{"formula": "PbHgS2", "sg": "R3m", "xc": "DFT-LDA", "density ρ [g/cc]": 6.798, "average nearest-neighbour interatomic distance [Å]": 2.589, "cell length a [Å]": 4.159, "c [Å]": 23.09, "mean Hg-site bond distance (CN = 4) [Å]": 2.533}
{"formula": "HfTa2C3", "sg": "Immm", "case": "(001) plane strained biaxially by -0.5%", "xc": "PET-OMAD-S (machine-learned potential)", "volume per atom [Å³ per atom]": 11}
{"formula": "cobalt metal (Co)", "sg": "Fm-3m", "xc": "DFT-LDA", "volume per atom [Å³ per atom]": 10, "experiment": "volume = 11.17 Å³/atom (diffraction)"}
{"formula": "Pt3Al", "sg": "Pm-3m", "case": "+1.6% biaxial strain in the (001) plane, other dimensions held", "xc": "MEAM (force field)", "ΔE vs. the undeformed cell [meV per atom]": 12.94, "avg. in-plane stress (+ = tension) [GPa]": 8.536}
{"formula": "Hf2Zr3TiN6", "sg": "P3m1", "xc": "PET-OMAD-S (machine-learned potential)", "formation enthalpy [eV atom⁻¹]": -1.9}
{"formula": "rock-salt ZrC", "sg": "Fm-3m", "case": "+4.5% uniaxial strain along [001]", "xc": "DFT (PBEsol)", "electronic density of states near the Fermi level (within about 0.2 eV) [states/eV per atom]": 0.158, "average Fermi velocity [10⁵ m/s]": 5.506}
{"formula": "hexagonal close-packed titanium", "xc": "SevenNet-0 (machine-learned potential)", "remark": "without LO-TO splitting", "highest-frequency Γ mode without LO–TO splitting [cm⁻¹]": 82}
{"formula": "GeTiO3", "sg": "Pm-3m", "xc": "LAK", "ν_VRH": 0.291, "longitudinal wave velocity of the polycrystalline aggregate [km s⁻¹]": 8.081, "transverse sound velocity vt of the polycrystalline aggregate [km s⁻¹]": 4.387, "Debye temperature from elastic wave velocities [K]": 638.8}
{"formula": "MgHg7S6Se2", "sg": "P3m1", "xc": "DFT (PBEsol)", "calculated band gap Eg [eV]": 0.0}
{"formula": "Sr2HfPbO6", "sg": "P4/mmm", "case": "on the lattice of Sr2TiPbO6", "xc": "DFT-LDA", "calculated band gap Eg [eV]": 0.9}
{"formula": "ZnHg2STe2", "sg": "P3m1", "xc": "DFT (PBEsol)", "density ρ [g/cc]": 7.160, "average nearest-neighbour interatomic distance [Å]": 2.572, "cell length a [Å]": 4.354, "c [Å]": 10.65, "mean Zn-site bond distance (CN = 4) [Å]": 2.566}
{"formula": "CsSr2AsI2", "sg": "P-6m2", "xc": "DFT (PBEsol)", "remark": "without LO-TO splitting", "highest-frequency Γ mode without LO–TO splitting [cm⁻¹]": 167}
{"formula": "Co3Fe", "sg": "Pm-3m", "case": "on the lattice of Pt3Fe", "xc": "EAM (force field)", "lowest optical-branch frequency at the BZ center (negative for an imaginary mode) [cm⁻¹]": 133.7}
{"formula": "ordered Hf0.5Ti0.5O2", "sg": "I-4m2", "xc": "HSEsol", "calculated minimum direct energy gap [eV]": 3.940}
{"formula": "B2 MgAg", "sg": "Pm-3m", "case": "+3% uniaxial deformation along [110], cell otherwise fixed", "xc": "DFT (PBE)", "remark": "without LO-TO splitting", "highest-frequency Γ mode without LO–TO splitting [cm⁻¹]": 196}
{"formula": "vanadium(V) sulfide (V2S5)", "sg": "Cmmm", "case": "relaxed from P2/m", "xc": "DFT-LDA", "volume per atom [Å³ per atom]": 21}